Within DFT (LDA), trigonal ordered W0.5Mo0.5N in P3m1, no. 156 (-0.75% (0001) biaxial strain) (remark: doubtful) is found to have a strain-induced change in total energy of 2.317 meV per atom.
Within DFT-PBEsol, orthorhombic ordered Ta0.5Nb0.5N in Imm2, no. 44 is found to have a density of 11.77 g/cm³, an average nearest-neighbor distance of 2.206 Å, a lattice parameter along the a axis of 2.886 Å, a b of 2.888 Å, a cell parameter along the c axis of 10.22 Å and a mean distance d_avg of the 6 nearest atoms from the N site of 2.219 Å.
Ni4GeSi3 in Pm (-1.2% biaxial strain in the (010) plane) was studied in DFT-PBE, where its atomic volume equals 12.5 Å³/atom.
NbS2Cl2 in C2/m (-0.8% uniaxial strain along [100]) was studied in PBE+D3(BJ), where its calculated smallest valence-to-conduction band gap at the same k-point equals 1.318 eV.
Within DFT-PBEsol, Li5PO in F-43m is found to have a formation energy of -0.78 eV atom⁻¹.
tetragonal Ni2Ag3Al3 in P4mm, no. 99 was studied in DFT-PBEsol, where its D(E) averaged from about 0.2 eV below to about 0.2 eV above E_F equals 0.369 states/eV per atom.
Within DFT (r2SCAN), hexagonal Nb5N6 in P6_3/mcm, no. 193 (-3% (0001) biaxial strain) is found to have a D(E) averaged from about 0.4 eV below to about 0.4 eV above E_F of 0.306 states/eV per atom, a strain-induced change in total energy of 40.82 meV per atom and an avg. in-plane stress (+ = tension) of -20.27 GPa.
monoclinic Na2H8AsPO10 in Pm, no. 6 (external pressure of 6 GPa) was studied in LAK (remark: doubtful: the cell isn't fully relaxed), where its conduction-band effective mass equals 0.60 mₑ.
pre-perovskite PbTiO3 (-1.5% (110) biaxial strain) was studied in DFT (r2SCAN) (remark: doubtful: it includes the strain energy of another functional's geometry), where its strain-induced change in total energy equals -0.331 meV per atom.
monoclinic Na4SnO3 in Cc, no. 9 was studied in DFT (r2SCAN), where its atomic volume equals 16.5 Å³/atom.
Pd3Nb2Se8 in Pbam (-2% biaxial strain in the (001) plane) was studied in DFT-PBEsol (remark: doubtful), where its conduction-band effective mass equals 0.58 mₑ.
Within rev-vdW-DF2, a two-dimensional structure of ordered Sn0.5Ge0.5Se (+2% uniaxial strain along the shortest lattice vector, other dimensions fixed) (remark: doubtful: the k-points may have missed a band edge, or a crossing of bands) is found to have an ionization potential of 5.13 eV.
Within DFT (r2SCAN), Sr2NbZrO6 in P4/mmm is found to have a formation energy of -3.30 eV atom⁻¹.
trigonal TaReS2Se2 in P3m1, no. 156 was studied in vdW-DF2, where its net magnetization equals 0.00 μ_B/atom.
cubic V6RhCo6Ga16 in Fm-3m, no. 225 was studied in DFT-PBE, where its atomic volume equals 13.9 Å³/atom.
Within DFT (r2SCAN), Zr2TaMoC4 in C2/m (-3% biaxial strain in the (100) plane) is found to have a lattice parameter along the a axis of 10.89 Å, a b of 3.114 Å, a cell parameter along the c axis of 5.401 Å, a density of 9.322 g/cm³, an average nearest-neighbor distance of 2.220 Å and a min. C–1NN distance of 2.195 Å.
tetragonal MnFe2Ni9 in P4/mmm, no. 123 was studied in DFT-PBE, where its net magnetization equals 1.21 μ_B/atom.
tetragonal BiVO4 in P-4m2, no. 115 (keeping the BiSbO4 lattice) was studied in DFT-PBE, where its calculated band gap equals 0.00 eV.
Within DFT-PBEsol, cubic perovskite PbHfO3 (under 4 GPa pressure, Pm-3m starting geometry) is found to have a lattice parameter along the a axis of 4.078 Å, a density of 10.62 g/cm³, an average nearest-neighbor distance of 2.208 Å and a shortest interatomic distance involving Pb of 2.884 Å.
Within DFT-PBE, tetragonal ordered Sn0.1Si0.4Ge0.5 in I-4m2, no. 119 is found to have a bulk modulus B_0 of 67 GPa.
Within PBE+U, monoclinic GdBi3Fe4O12 in Pm, no. 6 is found to have a formation energy of -1.96 eV atom⁻¹.
SnGe2Te3 in Cm was studied in DFT-PBE, where its atomic volume equals 30.0 Å³/atom.
Within PBE+U, Ca2NiAs2O8 in C2/m is found to have a formation energy of -2.26 eV atom⁻¹.
Within DFT-PBE, rhombohedral MgScAlO4 in R3m, no. 160 is found to have a min. optical phonon freq. at Γ (imag. as negative) of 139.4 cm^-1, a relative permittivity ε_r (electronic contribution, averaged over directions) of 3.659, a long-wavelength index of refraction (isotropic average) of 1.913 and a refractive index difference n_e − n_o of -0.114. In experiments on MgScAlO4 (R-3m), the refractive index is 1.7489 (at 1690 nm, along c, Mueller-matrix ellipsometry).
A two-dimensional structure of ordered GeSe0.5S0.5 was studied in rev-vdW-DF2, where its calculated band gap equals 1.06 eV.
rhombohedral NaBiO3 in R3c, no. 161 was studied in DFT-PBEsol, where its conduction-band effective mass equals 0.66 mₑ.
orthorhombic MnFeNi6 in Cmmm, no. 65 was studied in MEAM (force field), where its G_VRH equals 79.86 GPa and its VRH Young's modulus equals 208.9 GPa.
2H-AlN was studied in PET-MAD-S 1.6 (machine-learned potential), where its G_VRH equals 126.5 GPa, its VRH Young's modulus equals 311.4 GPa, its energy relative to zinc blende equals -12.19 meV per atom, its ν_VRH equals 0.231, its H_V (empirical estimate) equals 19.10 GPa and its longitudinal sound velocity v_l (polycrystalline) equals 10.51 km/s. Measurements on AlN (P63mc) find a shear modulus of 131 GPa, a Young's modulus of 345 GPa (hexagonal), a Poisson's ratio of 0.25 (ceramic, 298 K), a Vickers hardness of 1200 kgf/mm² (hexagonal) and a longitudinal speed of sound of 11 km/s.
D023 ZrAl3 in I4/mmm (at 8 GPa) was studied in PW91, where its D(E) averaged from about 0.2 eV below to about 0.2 eV above E_F equals 0.256 states/eV per atom.
Within LAK, rhombohedral ordered In0.2Al0.8P0.4As0.6 in R3m, no. 160 is found to have a conduction-band effective mass of 0.36 mₑ.
monoclinic GeSi3C3Sn in Pm, no. 6 (external pressure of 7.5 GPa) was studied in DFT (r2SCAN), where its D(E) averaged from about 0.2 eV below to about 0.2 eV above E_F equals 0.085 states/eV per atom.
SnSiO4 in C2221 (-1% biaxial strain in the (001) plane) was studied in DFT-PBEsol, where its atomic volume equals 15.9 Å³/atom.